Calculated properties

| compound | space group | case | functional | result | measured |
|---|---|---|---|---|---|
| Pt$_2$PdCoGe$_2$Si$_2$ | I4mm, #107 | (001)-plane biaxial strain: +1.5% | LAK | electronic density of states near the Fermi level (within about 0.2 eV) 0.192 states/eV per atom | - |
| Ga$_2$InP$_3$ | P3m1, #156 | - | PBE | lattice constant a 3.999 Å; c 9.833 Å; calculated density 4.234 g/cm3; average nearest-neighbor distance ⟨d$_{NN}$⟩ 2.411 Å; minimum first-shell coordination distance d$_{min}$ of Ga 2.374 Å; distance from Ga to its farthest first-shell neighbor 2.431 Å | - |
| A15 GaMo$_3$ | - | (110)-plane biaxial strain: -1.2% | PBEsol | calculated band gap 0.00 eV | unstrained GaMo3 (Pm-3n): band gap 0 eV (a metal, no gap) |
| B20 nickel monosilicide | - | under uniaxial strain of +2% in the [001] direction | PBEsol | volume per atom 11.2 A^3/atom | unstrained NiSi (Pnma): volume 12.10 Å³/atom (diffraction) |